Cu2HgTiS4 (I-42m) by DFT (LDA) (remark: doubtful: the gap is so narrow that the bands may be inverted) → directionally averaged hole effective mass (harmonic mean) 2.115 mₑ
La2RhIn4Ge2 (I4/mmm) by r2SCAN+rVV10 (remark: doubtful: it includes the strain energy of another functional's geometry) → formation energy -0.68 eV/atom
MnSiN2 (P63/mmc) by DFT (r2SCAN) (remark: not the ground state) → ρ 4.576 g/cm3, ⟨d_NN⟩ 1.805 Å, length of lattice vector a 2.880 Å, cell length c 11.22 Å, mean bond length between the Si site and its 2 nearest neighbours 1.750 Å; vs observed: MnSiN2 (β-NaFeO2 type, Pna21): density 4.22 g/cm³ (directly measured, not X-ray)
Pt2NbGe2 (I4/mmm) by rev-vdW-DF2 (remark: doubtful: it includes the strain energy of another functional's geometry) → formation energy -0.07 eV/atom
CoCu2Al2 (Imm2) by DFT (PBEsol) → computed band gap 0.00 eV
BaTa4C6 (P4/mmm) by WC → density of states within about 0.4 eV of the Fermi energy 0.546 states/eV per atom
CaSnBr4 (C2/m) by rev-vdW-DF2 → directionally averaged hole effective mass (harmonic mean) 0.713 mₑ, Voigt–Reuss–Hill shear modulus 8.23 GPa, Hill-averaged Young's modulus 21.06 GPa, ν (Hill average) 0.279
AgAu3Al4O8 (R-3m) by BLYP+D3(BJ) → volume 11.4 Å³/atom
cesium vanadium trichloride (P63/mmc), (0001)-plane biaxial strain: +1.5% by DFT (r2SCAN) (remark: doubtful: the run may have ended in a false, metastable or unconverged electronic or spin state) → volume 27.6 Å³/atom; vs observed: unstrained CsVCl3 (P63/mmc): volume 26.79 Å³/atom (diffraction)
GST124 (I-4m2) by AM05 → computed band gap 0.00 eV
M'-lutetium tantalate (P2/c), (010)-plane biaxial strain: -1.5% by DFT (r2SCAN) → length of lattice vector a 4.992 Å, b 5.516 Å, cell length c 5.172 Å, ρ 9.849 g/cm3, ⟨d_NN⟩ 1.961 Å, minimum distance from O to its nearest neighbors 1.870 Å; vs observed: LuTaO4 (M'-type fergusonite, P2/a, P2/c): a = 5.237, b = 5.424, c = 5.058 Å (ceramic, P2/a setting, powder XRD, on the paper's own axes); unstrained LuTaO4 (phase not stated): density 9.75 g/cm³
Ge2SiC2 (C2/m) by DFT (PBEsol) → volume 13.4 Å³/atom
C11H20N2S3 (P1) by rVV10 → formation energy -0.15 eV/atom
ScNiC2 (P4/nmm) by DFT (r2SCAN) → volume 10.2 Å³/atom
Cu4CdHgSn2Se4Te4 (Amm2) by PET-OMat-S (machine-learned potential) → Voigt–Reuss–Hill shear modulus 18.50 GPa, Hill-averaged Young's modulus 49.09 GPa, ν (Hill average) 0.327, v_L (polycrystal) 3.464 km/s, polycrystalline transverse sound velocity 1.755 km/s, Debye temperature (elastic) 192.5 K
WB2 (R-3m) by DFT (PBEsol) → elastic stiffness constant C33 941.7 GPa, elastic stiffness constant C44 299.8 GPa, ν (Hill average) 0.188, v_L (polycrystal) 7.427 km/s, polycrystalline transverse sound velocity 4.603 km/s, Debye temperature (elastic) 714.9 K
ZrAu4 (I4/m) by EAM (force field) → compression modulus 134 GPa
TiNi5 (Cmmm) by hybrid DFT (HSE06) → formation energy -0.17 eV/atom
PbSi3 (Pmmn) by PET-OMAD-S (machine-learned potential) → volume 24.2 Å³/atom
LuGa2Al4P7 (Imm2) by DFT (r2SCAN) → volume 21.5 Å³/atom
alpha-vanadia (Pmmn) by hybrid DFT (HSE06) (remark: doubtful: it relaxed to a cell whose proportions differ from the given one's by over 8%) → computed lowest direct band-gap energy E_dir 4.023 eV; vs observed: smallest direct gap 2.3 eV (powder, diffuse reflectance)
Ti2MoGe6 (C222), (001)-plane biaxial strain: +0.5% by DFT (LDA) → density of states within about 0.2 eV of the Fermi energy 0.317 states/eV per atom, ΔE vs. the undeformed cell 0.778 meV/atom, half-trace of the in-plane stress tensor (compression negative) 1.634 GPa
RuB (P-6m2), -0.8% uniaxial strain along [11-20] by AM05 → computed band gap 0.00 eV
Na4LiI5 (R-3m) by hybrid DFT (HSE06) → computed band gap 4.70 eV